First-principles data

## CaY3CO3 (Pm-3m)
r2SCAN meta-GGA results
volume: 14.5 Å³ per atom

## Ga3Al6Sb5As4 (C2, #5)
r2SCAN+rVV10 results
volume: 25.9 Å³ per atom

## Sc4SiBiTe2 (R-3m, #166)
r2SCAN meta-GGA results
volume: 24.8 Å³ per atom

## MoO3 (Pc)
r2SCAN meta-GGA results
volume: 13.4 Å³ per atom
experiment: MoO3 (Pnma): volume 12.69 Å³/atom (diffraction)

## ScPdZn (Cmcm, #63)
r2SCAN meta-GGA results
volume: 17.1 Å³ per atom

## CoNi3Be5 (P3m1, #156)
r2SCAN meta-GGA results
volume: 8.6 Å³ per atom

## Li2NiO2 (P-3m1, #164)
r2SCAN meta-GGA results
volume: 8.3 Å³ per atom
experiment: Li2NiO2 (Immm): volume 9.39 Å³/atom (diffraction)

## Nb2MoSe (P42/nbc, #133)
r2SCAN meta-GGA results
volume: 16.7 Å³ per atom

## CaZnSi7P2 (P21/m, #11)
HSE06 hybrid DFT results
volume: 20.1 Å³ per atom

## Cu2HgO4 (I41/a, #88), no spin
r2SCAN+U results
volume: 11.1 Å³ per atom

## nitrogen trifluoride (NF3) (P-3, #147)
r2SCAN+rVV10 results
volume: 13.3 Å³ per atom

## Mn4SbTe4 (I-4, #82)
r2SCAN meta-GGA results
volume: 31.5 Å³ per atom